Computed values

| compound | symmetry | case | lab value | functional | remark | result |
|---|---|---|---|---|---|---|
| monoclinic B4N3P | Pm | - | - | RPA@r2SCAN | - | enthalpy of formation -0.6 eV atom⁻¹ |
| tetragonal TaRu3Ge2 | P4/mmm | - | - | vdW-DF3-opt1 | - | theoretical band-gap energy 0.0 eV |
| rhombohedral ScZn3GaSe6 | R3m | - | - | PET-OMAD-S+D3(BJ) (machine-learned potential) | - | lowest zone-center optical phonon frequency (negative if imaginary) 23.33 cm⁻¹ |
| RbSc2Br7 | Cmmm | - | - | PBEsol | - | enthalpy of formation -1.8 eV atom⁻¹ |
| rhombohedral Y2Cu3Si | R-3m | - | - | LDA | - | N(E) within ~0.2 eV of E_F 0.550 states/eV per atom |
| tetragonal Sr2SeF2 | I4/mmm | - | - | PET-MAD-S 1.6 (machine-learned potential) | - | average volume per atom 21 Å³ per atom |
| tetragonal TaWMoRh | P4mm | - | - | HSE06 | - | theoretical band-gap energy 0.0 eV |
| kesterite Cu2ZnSnSe4 | I-4 | - | Cu2ZnSnSe4 (I-42m): volume = 22.93 Å³/atom (diffraction) | PET-OMat-S (machine-learned potential) | - | average volume per atom 24 Å³ per atom |
| hexagonal TaRuCo | P6_3/mmc | - | - | HSE06 | - | c33 501.4 GPa; c44 96.55 GPa; Poisson's ratio (Hill) 0.303; speed of sound (longitudinal, polycrystalline) 5.771 km s⁻¹; S-wave velocity of the polycrystalline material 3.066 km s⁻¹; Debye temperature (elastic) 429.0 K |
| CaSn4Se3S2 | Cm | - | - | r2SCAN | doubtful | electron effective mass 0.25 m0 |
| TiAuGa | F-43m | - | - | TPSSh | - | theoretical direct band gap 1.288 eV |
| Li4In3Ga | P4/mmm | - | - | optB86b-vdW | doubtful | N(E) within ~0.2 eV of E_F 0.293 states/eV per atom |
| orthorhombic TaTiWSi6 | Fmm2 | - | - | PBEsol | - | average volume per atom 14 Å³ per atom |
| orthorhombic In2Ga4PAs5 | Pmm2 | uniaxial strain ∥ [001]: -1.2% | - | PBEsol | - | average volume per atom 24 Å³ per atom |
| NbW2S4Te2 | Cm | at 4.5 GPa | - | rVV10 | without LO-TO splitting | ω_max(Γ) 384 cm⁻¹ |
| LaFeSi3 | Fmm2 | - | - | PET-OMat-S (machine-learned potential) | - | max. Γ phonon freq. (computed cell) 382.2 cm⁻¹ |